Simulation summary

Crystal; Space group; Case; experimental value; Method; Remark; Result
A15 Ta3Au; Pm-3n; -; -; HSE06 hybrid DFT; -; density of states within about 0.2 eV of the Fermi level 0.915 states/eV per atom
VO2; Pa-3; -; VO2 (P21/c): volume = 9.84 Å³/atom (diffraction); SOGGA11; -; volume 9.2 Å³ per atom
cubic Nb6NiAu; Pm-3; -; -; SevenNet-l3i5 (machine-learned potential); without LO-TO splitting; highest zone-center phonon 241 cm⁻¹
tetragonal HfTiZr4Sn4; P4/m; -; -; PET-OMat-S (machine-learned potential); -; bulk modulus 106 GPa
trigonal SnPt2S3Se3; P3m1; -; -; r²SCAN+D3(BJ); -; formation energy -0.45 eV per atom
rhombohedral Ba4CaTe5; R-3m; +3% biaxial strain in the (0001) plane; -; r²SCANh; -; computed smallest direct gap 2.862 eV
Cr3Au5; Cmmm; at 2 GPa; -; r2SCAN meta-GGA; not the ground state; "density of states within about 0.2 eV of the Fermi level 0.462 states/eV per atom; spin polarisation near the Fermi level 31.31 %; largest spin moment on one atom 3.914 μB"
monoclinic Li3SbO4; C2/m; -; -; DFT (PBEsol); -; electron effective mass 0.44 electron masses